HSE gives trigonal CsAg3S2 (P-3m1) a calculated least direct gap of 3.26 eV. r²SCAN+rVV10 with independent particles and HSE06's gap gives NaPrS2 (P4/mmm) a spread of the onset of absorption between polarisations of 0.55 eV, an electronic permittivity by independent particles of 5.58, a limiting solar efficiency of a film 500 nm thick of 5.5 % and an absorption coefficient at 589 nm of 0.13 per μm. GGA-PBEsol gives a rhombohedral La3GaO6(21-31) slab (R-3) a surface energy of 0.74 J/m². r²SCAN, intrinsic part, bands filled at 300 K gives rhombohedral BiScTe2 (R-3m) a spin Hall conductivity in r2SCAN of -23 ħ/e S/cm and a spin Hall conductivity in r2SCAN with the spin along its own flow of 45 ħ/e S/cm. r²SCAN gives an orthorhombic TaMo3(110) slab (Imma) a surface energy of 3.21 J/m². HSE gives trigonal ordered In0.125Ga0.875N (P3m1) a calculated band gap of 1.19 eV. G0W0 with spin-orbit coupling predicts that trigonal PbNb2O6 (lead metaniobate) (P-3) has a calculated band gap of 3.99 eV. HSE predicts that cubic PbTh7O16 (Fm-3m) has a volume of 14.3 Å³ per atom. When ZnBr2 (orthorhombic) is measured, the density is 4.2 g/cm³. HSE06+D3 predicts that ZnBr2 (Ibam) has a calculated least direct gap of 4.77 eV, a calculated band gap with spin-orbit coupling of 4.60 eV, a density of 4.16 g/cm³ and an energy above competing phases of 36 meV/atom. r²SCAN gives rhombohedral Bi6TeO12 (R-3) a bulk modulus of 70 GPa. As measured, SiC (F-43m) has a refractive index of 2.65 (cubic, at 589 nm). As measured, SiC (phase not stated) has a size of the birefringence of 0.043 (visible). r²SCAN with independent particles and HSE06's gap, at long wavelengths predicts that 3C-silicon carbide (gap: HSE06, wavelength: 589, thickness: 500) has a long-wave refractive index by independent particles of 2.47 and a long-wave birefringence by independent particles of 0.000. r²SCAN+rVV10 gives cubic LiTe3 (Im-3m) a shear modulus of 22 GPa and a Young's modulus of 58 GPa. r²SCAN gives Mo3N4 (Pnnm) a shear modulus of 182 GPa and a Young's modulus of 446 GPa. G0W0 from r²SCAN gives hexagonal pentatitanium trisilicide a lifetime of electrons at 2 eV by G0W0 of 4.0 fs, an inelastic mean free path of electrons at 2 eV by G0W0 of 0.7 nm, an inelastic mean free path of electrons at 5 eV by G0W0 of 0.3 nm, a lifetime of holes at 2 eV by G0W0 of 5.0 fs and an inelastic mean free path of holes at 2 eV by G0W0 of 1.0 nm. r²SCAN+rVV10 predicts that tetragonal Cd2ZnTe3 (P42/mmc) has a change of the mean refractive index with pressure of -15.07 10⁻³ per GPa, a largest stress-optic coefficient of 187.44 per TPa, a largest acousto-optic figure of merit for longitudinal sound of 53.21 10⁻¹⁵ s³/kg and a largest Brillouin figure n⁷p²/ρv of 371.6 10⁻⁹ m² s/kg. r²SCAN gives ScMg3Al4B16 (P6/mmm) (spin-orbit: if heavy) a resistivity at 300 K of a square wire 8 nm wide in r2SCAN, with any correction for spin-orbit coupling of 27.1 μΩ cm. r²SCAN, at 300 K with vibrations predicts that hexagonal WOs3 (P63/mmc) has a volume at 300 K with vibrations by r2SCAN of 14.52 Å³ per atom. HSE06+D3 predicts that WMoTe2Se2 (P-6m2) has a volume of 20.9 Å³ per atom. GGA-PBEsol gives hexagonal Ir2Sb3 (P63/mmc) a formation energy of -0.14 eV per atom. r²SCAN+rVV10 gives AlVS4 (I222) a density of 2.34 g/cm³, an energy above competing phases of 171 meV/atom and a cohesive energy of 4.39 eV/atom. Measurements on KBiP2S6 (P21) find an optical gap of 2.3 eV (give or take 0.1, at room temperature, by diffuse reflectance, on a powder). G0W0 with spin-orbit coupling predicts that monoclinic KBiP2S6 (P21) has a calculated band gap of 2.78 eV. r²SCAN gives orthorhombic ScPtAl (Pnma) a formation energy of -1.23 eV per atom. r²SCAN+rVV10 predicts that LiInSe2 (Fd-3m) has a shear modulus of 34 GPa and a Young's modulus of 83 GPa. As measured, B2O3 (amorphous) has a thermal conductivity of 0.52 W/(m K) (298 K, hot-wire). r²SCAN gives orthorhombic B2O3 (boron oxide) (Aea2) (temperature: 300) a lattice thermal conductivity in its best direction at 300 K by the Boltzmann equation in r2SCAN of 66.43 W/(m K), a mean lattice thermal conductivity with one isotope of each element at 300 K by the Boltzmann equation in r2SCAN of 63.57 W/(m K), a share of the heat-carrying phonons' scattering that is by four-phonon collisions at 300 K by the Boltzmann equation in r2SCAN of 8.4 %, a free path beyond which half of the heat is carried at 300 K by the Boltzmann equation in r2SCAN of 167.8 nm, a lattice thermal conductivity along a at 300 K by the Boltzmann equation in r2SCAN of 57.13 W/(m K) and a lattice thermal conductivity along b at 300 K by the Boltzmann equation in r2SCAN of 64.24 W/(m K). r²SCAN predicts that orthorhombic CoAlB4 (Cmmm) (no spin) has a calculated band gap of 0.00 eV. GGA-PBEsol gives a tetragonal TiVTc4(111) slab (P4/mmm) a work function of 4.27 eV. r²SCAN predicts that tetragonal HgBr2 (mercuric bromide) (I4/mmm) has a net magnetic moment of 0.00 μB per atom. r²SCAN with spin-orbit coupling, by independent particles and with the shift to HSE06's gap, where absorption reaches 1 per μm predicts that trigonal Ga5As5H5I2BrCl2 (P3m1) (gap: HSE06, wavelength: 589, thickness: 500) (remark: 0.66 eV above the gap) has a photon energy at which absorption reaches 1 per μm with spin-orbit coupling of 1.59 eV. AMSET without the carriers' screening of phonons (r²SCAN's bands fitted to HSE06's, with spin-orbit coupling) gives Ag2CdTiTe4 (I-42m) (temperature: 300, bands: hse06, carriers: holes, doping: 19) a mobility of holes at 300 K by AMSET of 30 cm²/(V s), a mobility of holes at 300 K by AMSET along the second-best axis of 43 cm²/(V s), a share of polar phonons in the pure crystal's scattering of holes at 300 K of 94 %, a rate at which polar phonons scatter holes in the pure crystal at 300 K of 73.0 per ps, a mobility with 10¹⁹ holes per cm³ at 300 K by AMSET of 23 cm²/(V s) and a conductivity with 10¹⁹ holes per cm³ at 300 K by AMSET of 37 S/cm. HSE06, with r²SCAN's spin-orbit correction predicts that rhombohedral ZrGe2N4 (R-3m) (wavelength: 355, thickness: 2000, diameter: 50, bias: 3, gap: HSE06, bands: semilocal) has a calculated band gap in the photodiode of 2.59 eV. As measured, MgO (periclase, Fm-3m) has a shear modulus of 129.4 GPa. As measured, MgO (rock-salt, Fm-3m) has a Young's modulus of 300 GPa. r²SCAN predicts that h-MgO (P63/mmc) has a shear modulus of 68 GPa and a Young's modulus of 175 GPa. r²SCAN predicts that monoclinic ScWO4 (C2/m) has a bulk modulus of 217 GPa.